Calculated properties

With DFT-LDA, we obtain for HfSSe<sub>3</sub>V in P3m1 a net moment of 0.1 μB/atom.
With GGA-PBE, we obtain for NiAs-type CrSb in P6<sub>3</sub>/mmc (remark: doubtful: a reported test of magnetic order or of stability may not show what is said of it) a net moment of 1.4 μB/atom.
With PBE+U, we obtain for Cs<sub>2</sub>FeGe<sub>2</sub>O<sub>6</sub> in C222<sub>1</sub> a net moment of 0.4 μB/atom.
With GGA-PBEsol, we obtain for MnPb<sub>4</sub>S<sub>2</sub>Te<sub>3</sub> in C2/m a net moment of 0.5 μB/atom.
Calculations on L21 Co<sub>2</sub>CrSi with TPSS yield a net moment of 1.0 μB/atom.
Experimentally, BiFeO3 (perovskite) has a saturation moment per atom of 0.01 μB (in a saturating field, 5 K, weak ferromagnetism of canted antiferromagnet, epitaxial film, SQUID magnetometry). With PBEsol+U, we obtain for alpha-BiFeO<sub>3</sub> (at 5 GPa) a net moment of 0.0 μB/atom.
Calculations on Fe8Co7Ni in P4/mmm (at 9 GPa) with GGA-PBE (remark: doubtful) yield a net moment of 2.2 μB/atom.
Calculations on LiNiO<sub>2</sub> in C2/m with r²SCAN yield a net moment of 0.2 μB/atom.
With optB86b-vdW+U, we obtain for Fe<sub>2</sub>OSe in Cmmm a net moment of 0.0 μB/atom.
With GGA-PBE, we obtain for Ni<sub>2</sub>OTe in P3m1 (on the lattice of Mn2OTe) a net moment of 0.4 μB/atom.
With r²SCAN, we obtain for CoNiO<sub>4</sub>Pd<sub>2</sub> in P2/m a net moment of 0.2 μB/atom.
Calculations on PdNi in R-3m with TPSS yield a net moment of 0.5 μB/atom.
Calculations on Mn<sub>2</sub>PbSeTe<sub>2</sub> in Imm2 (on the lattice of PbMg2SeTe2) with r²SCAN yield a net moment of 1.7 μB/atom.
With GGA-PBEsol, we obtain for Ba<sub>2</sub>CaO<sub>6</sub>Os in Fm-3m (+0.75% biaxial strain in the (111) plane) a net moment of 0.2 μB/atom.
In experiments on Fe (Im-3m), the saturation moment per atom is 2.22 μB (magnetization). With GGA-PBEsol, we obtain for bcc Fe a net moment of 2.1 μB/atom.
Calculations on Ca<sub>2</sub>FeO<sub>4</sub>Rb<sub>2</sub> in C2/m with PBE+U yield a net moment of 0.4 μB/atom.